Computed values

Formula & Symmetry & System & Theory & Remark & Top optical phonon [cm-1] & lab value \\
\hline
ordered AlP$_{0.5}$As$_{0.5}$ & I$\bar{4}$2d & - & GFN1-xTB (tight binding) & without LO-TO splitting & 402 & - \\
niobium titanium germanide NbTiGe & I4/mmm & in the unit cell of HfTiGe & SevenNet-l3i5 (machine-learned potential) & without LO-TO splitting & 259 & - \\
Zr2VZn & P4/mmm & - & MACE-MPA-0 (machine-learned potential) & without LO-TO splitting & 139 & - \\
ordered CdS$_{0.75}$Te$_{0.25}$ & Cm & uniaxially strained by -0.5% along [100] & PET-OMAD-S (machine-learned potential) & without LO-TO splitting & 278 & - \\
Heusler FeCo$_{2}$Ge & - & - & GGA-PBEsol & without LO-TO splitting & 253 & - \\
thallium copper hafnium selenide TlCuHfSe$_{3}$ & Cmcm & - & GGA-PBEsol & without LO-TO splitting & 214 & - \\
BaAgSeF & P4/nmm & uniaxially strained by +3% along [100] & HSE & without LO-TO splitting & 256 & - \\
NaInZrF6 & P312 & - & HISS & without LO-TO splitting & 580 & - \\
MgSc$_{2}$GeO$_{6}$ & P$\bar{3}$m1 & - & GAM & without LO-TO splitting & 737 & - \\
lead cadmium telluride Pb$_{3}$CdTe$_{4}$ & Cmmm & - & GFN1-xTB (tight binding) & without LO-TO splitting & 156 & - \\
ScI3 & R-3 & +1.5% biaxial strain in the (0001) plane & rVV10 & without LO-TO splitting & 236 & - \\
Cd$_{4}$Zn$_{2}$SeS$_{3}$Te$_{2}$ & C2 & biaxially strained by -4.5% in the (001) plane, cell otherwise fixed & r²SCAN & without LO-TO splitting & 328 & - \\
CuHfP2 & P4/nmm & - & MACE-MPA-0 (machine-learned potential) & without LO-TO splitting & 276 & - \\
WO3 & Pm-3m & - & SevenNet-l3i5 (machine-learned potential) & without LO-TO splitting & 587 & - \\
open-framework silicon (Si24) & - & strained +1.12% in shear between [010] and [001] & HSE & without LO-TO splitting & 545 & unstrained Si (Fd-3m): highest zone-centre phonon = 520.9 cm⁻¹ (Raman) \\
Zn$_{2}$SeCl$_{2}$ & P$\bar{3}$m1 & in the unit cell of Zn$_{2}$SCl$_{2}$ & LDA & without LO-TO splitting & 287 & - \\
Ba-Ca-Cu-In compound BaCaCuIn & R3m & - & GGA-PBEsol & without LO-TO splitting & 168 & - \\
MgIn2ZrN4 & I-42m & - & r2SCAN+D3(BJ)-ATM & without LO-TO splitting & 694 & - \\
Sn$_{6}$SiC & P3m1 & ε$_{biax}$ = +0.75% in the (0001) plane & r²SCAN & without LO-TO splitting & 531 & - \\
Hf$_{3}$SiO$_{8}$ & I$\bar{4}$2m & - & GGA-PBEsol & without LO-TO splitting & 833 & - \\
InAl$_{4}$PAs$_{4}$ & R3m & uniaxially strained by -0.75% along [0001] & GGA-PBEsol & without LO-TO splitting & 431 & - \\
Zr2Sn3S7Se3 & P3m1 & - & r2SCAN+D3(BJ) & without LO-TO splitting & 353 & - \\
lead germanide PbGe$_{2}$ & Imm2 & in the unit cell of SnGe$_{2}$ & GGA-PBEsol & without LO-TO splitting & 270 & - \\
ZnInGaTe$_{2}$S$_{2}$ & P1 & - & r²SCAN & without LO-TO splitting & 321 & - \\
MgGeAs$_{2}$O$_{8}$ & C2/m & - & MACE-MPA-0+D3(BJ) (machine-learned potential) & without LO-TO splitting & 907 & - \\
Mg-Ag-Cu compound MgAg$_{2}$Cu & I4/mmm & - & EAM (force field) & without LO-TO splitting & 317 & - \\
titanium selenide Ti$_{2}$Se & P6$_{3}$/mmc & - & r²SCAN & without LO-TO splitting & 334 & - \\
NbMoCN & R3m & pressurized to 2.5 GPa & GGA-PBEsol & without LO-TO splitting & 721 & - \\
zinc-blende HgSe & F-43m & +2% biaxial strain in the (110) plane, other dimensions held & Stillinger-Weber (force field) & without LO-TO splitting & 209 & unstrained HgSe (F-43m): highest zone-centre phonon = 133 cm⁻¹ (90 K, Raman scattering) \\
Li$_{2}$BiSbSe$_{4}$ & P2/m & - & GGA-PBEsol & without LO-TO splitting & 239 & - \\
Y-Cu-Ga compound YCu$_{2}$Ga$_{2}$ & I4/mmm & - & GGA-PBEsol & without LO-TO splitting & 252 & - \\
Cd$_{5}$ZnSSe$_{5}$ & R3 & ε$_{biax}$ = +0.5% in the (0001) plane & HSE & without LO-TO splitting & 266 & - \\